Computed values

Q: What does r²SCAN give for LaIr2B2C (I4/mmm)?
A: The V/N is 13.1 Å3/atom.

Q: What does r²SCAN+U give for a randomly mixed alloy of CaFe₀.₂₅Mg₀.₇₅Si₂O₆ (C2/c)?
A: The V/N is 11.1 Å3/atom.

Q: What does r²SCAN give for RbTlSO₄ (Cmcm)?
A: The V/N is 18.5 Å3/atom.

Task: estimate the r²SCAN result for TiSn3O8 (Immm).
Answer: V/N 11.7 Å3/atom

Task: estimate the r²SCAN result for a random alloy of Ni1.5Ag1.5Pt (Pm-3m).
Answer: V/N 14.4 Å3/atom

Q: What does r²SCAN give for a randomly mixed alloy of Sc₀.₇₅Y₀.₂₅AlO₃ (Pnma)?
A: The V/N is 9.5 Å3/atom.

Task: estimate the r²SCAN+rVV10 result for Tb₂SiCl₂ (P3̄m1).
Answer: V/N 26.1 Å3/atom

Q: What does r²SCAN+rVV10 give for a random alloy of Ca4BiPO (I4/mmm)?
A: The V/N is 23.8 Å3/atom.

Task: estimate the r²SCAN+rVV10 result for a randomly mixed alloy of Sc₀.₂₅Ti₀.₇₅Te (P6₃/mmc).
Answer: V/N 23.2 Å3/atom

Task: estimate the r²SCAN result for a randomly mixed alloy of Al₂.₅In₁.₅C₃ (R3̄m).
Answer: V/N 13.5 Å3/atom

Task: estimate the r²SCAN result for TiMn2Pt (P4/mmm).
Answer: V/N 14.8 Å3/atom

Q: What does r²SCAN+rVV10 give for PtTeSe₄ (C2/m)?
A: The V/N is 24.7 Å3/atom.

Task: estimate the r²SCAN result for a random alloy of Sr2Mg0.75Ca0.25WO6 (I4/m) (remark: The cell didn't keep the structure that is given, since the atoms of one kind of site moved 0.30 Å together, so its values are those of a distorted form).
Answer: V/N 12.8 Å3/atom

Task: estimate the r²SCAN result for a randomly mixed alloy of CuAl₀.₁Sc₀.₉O₂ (P6₃/mmc).
Answer: V/N 12.4 Å3/atom

Q: What does r²SCAN give for a random alloy of Ru0.25Mn0.75Si (P213)?
A: The V/N is 12.3 Å3/atom.

Task: estimate the r²SCAN result for a randomly mixed alloy of MnCoSiGe (25% Ge) (Pnma).
Answer: V/N 12.2 Å3/atom

Q: What does r²SCAN give for TiRh₄Zn₂Al (P4/mmm)?
A: The V/N is 13.5 Å3/atom.

Q: What does r²SCAN+U give for a randomly mixed alloy of Fe₀.₂₅In₀.₇₅PO₄ (Cmcm)?
A: The V/N is 11.8 Å3/atom.

Q: What does r²SCAN give for Sc₄GeTe₃ (Cmmm)?
A: The V/N is 24.5 Å3/atom.

Task: estimate the r²SCAN+rVV10 result for a random alloy of Hg0.629Zn0.371Te (F-43m).
Answer: V/N 32.1 Å3/atom

Task: estimate the r²SCAN+rVV10 result for MoTeS (P63mc).
Answer: V/N 21.4 Å3/atom

Task: estimate the r²SCAN+U result for MnNb₃O₆ (C2/m).
Answer: V/N 11.8 Å3/atom
In experiments on MnNb3O6 (Immm), the volume is 11.77 Å³/atom (298 K, diffraction).

Q: What does r²SCAN give for Mn3Pt (P-4m2)?
A: The V/N is 14.6 Å3/atom.
In the lab, Mn3Pt (Pm-3m) shows a volume of 14.08 Å³/atom (diffraction).

Task: estimate the r²SCAN result for a randomly mixed alloy of Co₂Fe₀.₂₅Zr₀.₇₅Al (Fm3̄m).
Answer: V/N 13.2 Å3/atom

Q: What does r²SCAN+rVV10 give for AgC₂S₂O₆F₆ (P1̄)?
A: The V/N is 13.2 Å3/atom.
As measured, AgC2S2O6F6 (P-1) has a volume of 13.86 Å³/atom (293 K, diffraction).

Q: What does r²SCAN give for ZnMoO₄ (P1̄)?
A: The V/N is 14.4 Å3/atom.
When it is measured, the volume is 14.27 Å³/atom (diffraction).

Q: What does r²SCAN+rVV10 give for PtSn₂Bi₂Se₂ (C2/m)?
A: The V/N is 27.0 Å3/atom.

Task: estimate the r²SCAN+rVV10 result for a randomly mixed alloy of HgSeTe (88.1% Te) (P3₂21).
Answer: V/N 30.3 Å3/atom

Q: What does r²SCAN+U+rVV10 give for ordered TiI₀.₅Br₁.₅ (Pmn2₁)?
A: The V/N is 29.4 Å3/atom.

Q: What does r²SCAN+U+rVV10 give for LiCrBr₄ (P2/m)?
A: The V/N is 24.4 Å3/atom.

Task: estimate the r²SCAN result for a randomly mixed alloy of Ti₀.₂₅Mn₀.₇₅B₂ (P6/mmm).
Answer: V/N 8.1 Å3/atom

Q: What does r²SCAN give for BaCuGa₂ (Cmcm)?
A: The V/N is 22.8 Å3/atom.